| Compound | Symmetry | System | measured | Theory | Remark | Result |
|---|---|---|---|---|---|---|
| monoclinic AlMo2Re2Zn | Cm | (100) in-plane biaxial strain of +3.6% | - | DFT-PBEsol | - | density of electronic states g(E) within roughly 0.2 eV on either side of the Fermi level 0.625 states/eV per atom; strain energy per atom 36.81 meV/atom; mean in-plane stress σ∥ (positive = tensile) 11.02 GPa |
| PtCu | P4/mmm | at 12 GPa | - | WC | - | density of electronic states g(E) within roughly 0.2 eV on either side of the Fermi level 0.883 states/eV per atom; average Fermi velocity 4.035 10⁵ m/s |
| V3Ge | Pm-3n | on the lattice of V3Sn | - | DFT-r2SCAN | - | density of electronic states g(E) within roughly 0.2 eV on either side of the Fermi level 1.328 states/eV per atom |
| rhombohedral CNTaTi | R3m | - | - | SCAN | - | density of electronic states g(E) within roughly 0.2 eV on either side of the Fermi level 0.313 states/eV per atom; average Fermi velocity 7.046 10⁵ m/s |
| hexagonal AsHg3P | P-6m2 | lattice fixed to that of Cd3PAs | - | PW91 | - | density of electronic states g(E) within roughly 0.2 eV on either side of the Fermi level 0.266 states/eV per atom |
| Ag2NiGeTe4 | I-42m | - | - | DFT-PBEsol | - | density of electronic states g(E) within roughly 0.2 eV on either side of the Fermi level 0.780 states/eV per atom |
| Sn5SSe4 | R-3m | on the lattice of Ge5SSe4 | - | DFT-PBEsol | doubtful | density of electronic states g(E) within roughly 0.2 eV on either side of the Fermi level 0.108 states/eV per atom |
| rock-salt PSn | Fm-3m | -1.5% strain applied along the [001] axis | - | vdW-DF2 | - | density of electronic states g(E) within roughly 0.2 eV on either side of the Fermi level 0.400 states/eV per atom; strain energy per atom 1.755 meV/atom; stress along the uniaxial loading direction (positive for tension) -1.491 GPa |
| Ru2RhNiAl4 | R-3m | - | - | SCAN | - | density of electronic states g(E) within roughly 0.2 eV on either side of the Fermi level 0.177 states/eV per atom |
| monoclinic ordered RuGe0.25Si0.75 | Pm | - | - | DFT-PBEsol | - | density of electronic states g(E) within roughly 0.2 eV on either side of the Fermi level 0.673 states/eV per atom |
| CuGaO2 | Cmc21 | +4.5% biaxial strain in the (010) plane | - | rev-vdW-DF2 | - | density of electronic states g(E) within roughly 0.2 eV on either side of the Fermi level 0.365 states/eV per atom; strain energy per atom 5.857 meV/atom; mean in-plane stress σ∥ (positive = tensile) 0.626 GPa |
| orthorhombic ordered TiGa0.5Al0.5 | Pmmm | (001) in-plane biaxial strain of +2% | - | DFT (LDA) | - | density of electronic states g(E) within roughly 0.2 eV on either side of the Fermi level 0.873 states/eV per atom |
| rhombohedral ordered SnSi1.5Ge1.5C | R3m | (0001) in-plane biaxial strain of +1.2% | - | DFT-PBEsol | - | density of electronic states g(E) within roughly 0.2 eV on either side of the Fermi level 0.146 states/eV per atom; strain energy per atom 2.752 meV/atom; mean in-plane stress σ∥ (positive = tensile) 1.979 GPa |
| hcp Pt | - | - | - | DFT-PBEsol | doubtful | density of electronic states g(E) within roughly 0.2 eV on either side of the Fermi level 1.949 states/eV per atom |
| orthorhombic CRe2SiY | Cmcm | shear strain of +1.5% between the [001] and [010] directions | - | DFT-PBEsol | - | density of electronic states g(E) within roughly 0.2 eV on either side of the Fermi level 0.425 states/eV per atom; strain energy per atom 0.774 meV/atom; τ 1.142 GPa |
| rhombohedral AuInSb2 | R3m | lattice fixed to that of InGaSb2 | - | DFT-PBE | - | density of electronic states g(E) within roughly 0.2 eV on either side of the Fermi level 0.666 states/eV per atom; average Fermi velocity 5.666 10⁵ m/s |
| Nb3VN4 | Pm-3m | - | - | WC | - | density of electronic states g(E) within roughly 0.2 eV on either side of the Fermi level 0.573 states/eV per atom; highest spin magnetic moment among all atomic sites 1.143 Bohr magnetons |
| cubic CdMg2Tl | F-43m | - | - | DFT-PBE | - | density of electronic states g(E) within roughly 0.2 eV on either side of the Fermi level 0.497 states/eV per atom |
| CoPd | P-6m2 | -1.2% uniaxial strain along [11-20] | unstrained Co0.5Pd0.5 (alloy, Fm-3m): ordered moment 1.97 μB (for Co, magnetic diffuse neutron scattering) | RPBE | - | density of electronic states g(E) within roughly 0.2 eV on either side of the Fermi level 0.980 states/eV per atom; average Fermi velocity 3.436 10⁵ m/s; spin polarisation in the vicinity of the Fermi level -72.86 %; highest spin magnetic moment among all atomic sites 1.959 Bohr magnetons |
| orthorhombic TaTiW6 | Pmmm | under biaxial strain of +1.6% in the (001) plane, other dimensions fixed | - | AM05 | - | density of electronic states g(E) within roughly 0.2 eV on either side of the Fermi level 0.545 states/eV per atom |
| tetragonal Al4Ce | I4/mmm | - | - | DFT-PBE | doubtful | density of electronic states g(E) within roughly 0.2 eV on either side of the Fermi level 1.435 states/eV per atom; spin polarisation in the vicinity of the Fermi level 50.68 % |
| rhombohedral HfN5Nb2Ti2 | R-3m | +1.2% strain applied along the [11-20] axis | - | DFT-PBEsol | - | density of electronic states g(E) within roughly 0.2 eV on either side of the Fermi level 0.360 states/eV per atom; strain energy per atom 1.851 meV/atom; stress along the uniaxial loading direction (positive for tension) 4.723 GPa |
| tetragonal Ba4BiSb | I4mm | under biaxial strain of -3% in the (001) plane, other dimensions fixed | - | TPSS | doubtful | density of electronic states g(E) within roughly 0.2 eV on either side of the Fermi level 0.678 states/eV per atom |
| monoclinic Al5CoCu | Cm | - | - | DFT-PBEsol | - | density of electronic states g(E) within roughly 0.2 eV on either side of the Fermi level 0.442 states/eV per atom |
| monoclinic PbSi5Sn2 | Pm | (001) in-plane biaxial strain of +3.6% | - | LAK | - | density of electronic states g(E) within roughly 0.2 eV on either side of the Fermi level 0.015 states/eV per atom |
| rhombohedral Al4NiRu | R-3m | (10-10) in-plane biaxial strain of +1% | - | AM05 | - | density of electronic states g(E) within roughly 0.2 eV on either side of the Fermi level 0.544 states/eV per atom |
| tetragonal Bi2CaFeMn | I-4m2 | - | - | LAK | - | density of electronic states g(E) within roughly 0.2 eV on either side of the Fermi level 0.691 states/eV per atom; spin polarisation in the vicinity of the Fermi level -52.73 %; highest spin magnetic moment among all atomic sites 3.688 Bohr magnetons |
| trigonal MnN2Sn | P3m1 | (0001) in-plane biaxial strain of +0.75% | - | rev-vdW-DF2 | - | density of electronic states g(E) within roughly 0.2 eV on either side of the Fermi level 0.441 states/eV per atom; spin polarisation in the vicinity of the Fermi level -8.56 %; highest spin magnetic moment among all atomic sites 2.295 Bohr magnetons; strain energy per atom 1.163 meV/atom; mean in-plane stress σ∥ (positive = tensile) 1.877 GPa |
| ZrTiSi2 | Pmn21 | - | - | TPSS | doubtful: the average over energy may be far from the value at the Fermi level itself, and can even change the other way | density of electronic states g(E) within roughly 0.2 eV on either side of the Fermi level 0.294 states/eV per atom |
| monoclinic HgSeSnTe | Pm | - | - | DFT-r2SCAN | - | density of electronic states g(E) within roughly 0.2 eV on either side of the Fermi level 0.385 states/eV per atom |
| orthorhombic O4TiW | Cmmm | -2% strain applied along the [100] axis | - | DFT-PBE | - | density of electronic states g(E) within roughly 0.2 eV on either side of the Fermi level 0.623 states/eV per atom; strain energy per atom 7.062 meV/atom; stress along the uniaxial loading direction (positive for tension) -9.875 GPa |
| β-Ti | - | - | - | DFT-PBE | - | density of electronic states g(E) within roughly 0.2 eV on either side of the Fermi level 2.321 states/eV per atom; average Fermi velocity 2.957 10⁵ m/s |